First-principles data

1. lanthanum zirconium sulfide La2ZrS5 (Pnma): PBE+D3 unit cell dimension a 11.339 angstrom, b-axis lattice constant 8.196 angstrom, cell length c 7.326 angstrom; vs lab value: a = 11.478, b = 8.201, c = 7.38 Å (100 K, diffraction, on the paper's own axes)
2. rock-salt YN (Fm-3m): revPBE+D3 computed VBM–CBM gap 0.19 eV; vs lab value: band gap 1.5 eV
3. RbPSe6 (Pca21): RPBE (remark: it relaxed far from the starting structure) V/N 43.2 Å3/atom; vs lab value: volume 28.92 Å³/atom (293 K, diffraction)
4. cubic SrTiO3: HSE06 hybrid DFT computed minimum direct energy gap 3.73 eV; vs lab value: smallest direct gap 3.77 eV (cubic perovskite, single crystal, 300 K, spectroscopic ellipsometry)
5. manganese tungsten oxide MnWO4 (P2/c): MS2 (remark: without LO-TO splitting) top zone-centre optical mode 823 cm^-1; vs lab value: highest zone-centre phonon 885 cm⁻¹ (Raman scattering)
6. orthorhombic Ni4B3: r2SCAN meta-GGA ΔEf -0.28 eV atom⁻¹; vs lab value: formation enthalpy -179.1 kJ/mol (orthorhombic, 298 K)
7. SrGeO3 (Pm-3m): r2SCAN meta-GGA cohesive energy 5.25 eV atom⁻¹
8. rutile MnF2 (P42/mnm): revPBE+D3 (remark: D3 may have made this false) longitudinal wave velocity vl 5.55 km s⁻¹, transverse elastic wave velocity 2.56 km s⁻¹, Debye temperature TD 350 K; vs lab value: longitudinal speed of sound 5.71 km/s (rutile, polycrystal), transverse speed of sound 2.764 km/s (rutile, 293 K, Hill average of single-crystal constants, pulse ultrasonic), Debye temperature 367 K (rutile, from elastic constants)
9. Nb (Im-3m): DFT (PBE) longitudinal wave velocity vl 4.95 km s⁻¹, transverse elastic wave velocity 1.80 km s⁻¹, Debye temperature TD 225 K; vs lab value: longitudinal speed of sound 4.92 km/s (polycrystal, 293 K), transverse speed of sound 2.1 km/s (polycrystal, 293 K), Debye temperature 275 K (low-temperature value)
10. intermetallic ScCu2 (I4/mmm): r²SCAN0 ΔEf -0.25 eV atom⁻¹
11. pyrochlore Y2Ti2O7: revPBE+D3 (remark: the highest of several) longitudinal optical phonon frequency at the Γ point 716 cm^-1
12. BaFe2Se3 (Pnma): rev-vdW-DF2 ΔEf -0.87 eV atom⁻¹
13. full-Heusler Co2FeGe: rev-vdW-DF2 m_spin(Co) 1.36 Bohr magnetons, m_spin(Fe) 2.80 Bohr magnetons; vs lab value: ordered moment 2.56 μB (for Fe, 5 K, powder neutron diffraction)
14. skutterudite CoAs3 (Im-3): r²SCANh incompressibility 127 GPa; vs lab value: bulk modulus 101 GPa (skutterudite)
15. AuTeI (P21/c): SCAN unit cell dimension a 7.555 angstrom, b-axis lattice constant 7.752 angstrom, cell length c 7.252 angstrom, unit-cell angle β 105.44 °; vs lab value: a = 7.313, b = 7.624, c = 7.255 Å (crystal structure determination, on the paper's own axes)
16. Nb4AlC3 (P63/mmc): MS2 orientation-averaged shear modulus G 156 GPa, tensile modulus (isotropic) 381 GPa, Poisson's ratio (polycrystalline average) 0.221, elastic stiffness coefficient c11 446 GPa, elastic stiffness coefficient c12 130 GPa, elastic stiffness coefficient c13 136 GPa; vs lab value: shear modulus 127 GPa (413 MAX phase), Young's modulus 306 GPa (413 MAX phase), Poisson's ratio 0.2 (413 MAX phase)
17. potassium telluride K2Te (Fm-3m): vdW-DF2 ΔEf -1.17 eV atom⁻¹
18. intermetallic NbCo3 (P63mc): BLYP total magnetic moment per atom 0.56 μB per atom; vs lab value: NbCo3 (C15, Fd-3m): saturation moment per atom 0.128 μB
19. orthorhombic LiCuVO4, lattice parameters and atomic positions from r2SCAN+D3: HSE06 hybrid DFT (remark: on the structure from r²SCAN+D3) high-frequency dielectric constant 4.28
20. intermetallic Zr2Ga (I4/mcm): OFR2 total magnetic moment per atom 0.00 μB per atom
21. intermetallic RuGa2 (Fddd): OFR2 unit cell dimension a 4.713 angstrom, b-axis lattice constant 8.173 angstrom, cell length c 8.661 angstrom; vs lab value: a = 8.19, c = 8.712 Å (orthorhombic TiSi2 type, ceramic, powder XRD, on the paper's own axes)
22. B2 TiCo: optB86b-vdW total magnetic moment per atom 0.40 μB per atom
23. CsLaP4O12 (P21): r2SCAN meta-GGA V/N 16.5 Å3/atom; vs lab value: volume 16.23 Å³/atom (293 K, diffraction)
24. L12 Pd3Pb: r²SCAN0 unit cell dimension a 4.047 angstrom; vs lab value: a = 4.035 Å (L1_2)